First-principles data

Within r2SCAN, AlAg2La2 in Immm, no. 71 is found to have a V/N of 25.6 Å³/atom.

Within BEEF-vdW, ordered AgGaS0.5Te1.5 in P3m1, no. 156 is found to have a V/N of 29.6 Å³/atom.

Within rVV10, HgVBr4 in C2/m, no. 12 (remark: not the ground state) is found to have a V/N of 28.2 Å³/atom.

Within PBEsol, ordered Cd0.25Zn0.75Se0.75Te0.25 in Cm, no. 8 is found to have a V/N of 25.1 Å³/atom.

Within r2SCAN, Al4NP2Sb in P-4m2, no. 115 (biaxially strained by -0.8% in the (110) plane) is found to have a V/N of 18.9 Å³/atom.

Within mBEEF, KRbI2O6 in Pm is found to have a V/N of 19.0 Å³/atom.

Within r2SCAN+D4, Cu3AsSe4 in P-43m, no. 215 is found to have a V/N of 21.1 Å³/atom.

Within GAM, AgCaGe in P6_3/mmc, no. 194 (remark: doubtful: it relaxed to a cell whose proportions differ from the given one's by over 8%) is found to have a V/N of 23.4 Å³/atom.

AlGa2P2Sb in Cm was studied in AM05, where its V/N equals 22.8 Å³/atom.

Within MS2, Al2NP in Pmn2_1, no. 31 (at 12 gigapascals) is found to have a V/N of 13.4 Å³/atom.

Cu3O in P-31m (at 12 GPa) was studied in r2SCAN-L, where its V/N equals 10.3 Å³/atom.

Y2O in Fddd, no. 70 was studied in PBEsol, where its V/N equals 19.4 Å³/atom.

Within HSE06+D3, AuCN in P6mm, no. 183 is found to have a V/N of 18.4 Å³/atom.

TaF4 in I4/mmm, no. 139 (biaxially strained by -3% in the (001) plane) was studied in LDA, where its V/N equals 11.3 Å³/atom.

scheelite WCaO4 was studied in HSE06, where its V/N equals 13.2 Å³/atom. When it is measured, the volume is 13.02 Å³/atom (298 K, diffraction).

Nowotny–Juza CdLiP was studied in PBEsol, where its V/N equals 18.4 Å³/atom.